Ga4Al2Te3S3 (Cm) by rev-vdW-DF2 => formation enthalpy -0.56 eV atom⁻¹
Hf2IrAl3 (R-3m), neutral Hf-on-Ir antisite, 24-atom cell by hybrid DFT (HSE06) => density of states within about 0.4 eV of the Fermi energy 0.512 states/eV per atom
Ga4Ca3Si2(110) surface (C2/m), thickness t = 7.8 Å by DFT (LDA) (remark: doubtful: it includes the strain energy of another functional's geometry) => γ_surf 1.19 J/m^2
Zn5Pd4Rh (P4/mmm), Ga incorporated on the Zn sublattice (Ga_{Zn}) (site 1 of 3), 1 in every 20 substituted by hybrid DFT (HSE06) => density of states within about 0.4 eV of the Fermi energy 0.214 states/eV per atom
MoP2 (Cmc21), As incorporated on the P sublattice (As_{P}) (5-fold site), As doping level: 12.5% by DFT (PBEsol) => density of states within about 0.4 eV of the Fermi energy 0.185 states/eV per atom
ZrYB4(11-20) surface (P6/mmm), thickness t = 8.0 Å by DFT (r2SCAN) => γ_surf 2.87 J/m^2
NiRu4(010) surface (Immm), thickness t = 7.4 Å by DFT (r2SCAN) => γ_surf 3.10 J/m^2
MoO3-II, Co incorporated on the Mo sublattice (Co_{Mo}), 1 in every 8 substituted by hybrid DFT (HSE06) => calculated widest gap in the density of states around EF 2.472 eV, calculated ε(lowest unoccupied) − ε(highest occupied) 2.472 eV, total magnetization of the cell 3 μB, max. atomic spin moment ms 1.023 μB; vs expt.: undoped MoO3 (orthorhombic alpha-MoO3, Pnma): band gap 3.2 eV
Ga3RuMg2 (R-3m), neutral Ga-on-Ru antisite defect (Ga_{Ru}), 24-atom supercell by DFT (r2SCAN) => density of states within about 0.4 eV of the Fermi energy 0.311 states/eV per atom
NbTaIn2N4 (P-6m2), C incorporated on the N sublattice (C_{N}) (next to 3 In and 3 Nb), C doping level: 6.25% by DFT (r2SCAN) => unit-cell edge length a 3.107 Å, lattice constant c 11.11 Å, average nearest-neighbor distance at the 6-coordinate dopant site 2.248 Å, volume change per atom 0.600 %
Ni3Cu3Pt2Fe2 (Pm) by EAM (force field) => Voigt–Reuss–Hill shear modulus 49.07 GPa, Young's modulus E in the Hill approximation 132.7 GPa, highest zone-center phonon frequency of the computed cell 281.2 cm⁻¹, ΔH_mix relative to FePtNi3 (R3m) and FePtCu3 (R3m) 10.84 meV atom⁻¹, Voigt-Reuss-Hill Poisson ratio ν_VRH 0.353, longitudinal acoustic velocity (polycrystalline average) 4.228 km s⁻¹
Hf2S(11-20) surface (P63/mmc), thickness t = 6.7 Å by DFT (r2SCAN) => density of states within about 0.2 eV of the Fermi energy 0.634 states/eV per atom
Pd6MnHf (P4/mmm), neutral Mn monovacancy (V_{Mn}), 32-atom supercell by DFT (PBEsol) => density of states within about 0.4 eV of the Fermi energy 0.788 states/eV per atom, degree of spin polarisation around EF 8.51 %, total magnetization of the cell 12.25 μB, max. atomic spin moment ms 3.984 μB
TlLaSeTe(11-20) surface (R3m), thickness t = 6.7 Å by hybrid DFT (HSE06) => VBM depth below vacuum 4.57 eV
YRu2CP (Cmcm), (100) surface, 7.5 Å film by SOGGA => density of states within about 0.2 eV of the Fermi energy 0.717 states/eV per atom
MnKSbI6 (P312) by DFT (PBEsol) => unit-cell edge length a 7.560 Å, lattice constant c 7.556 Å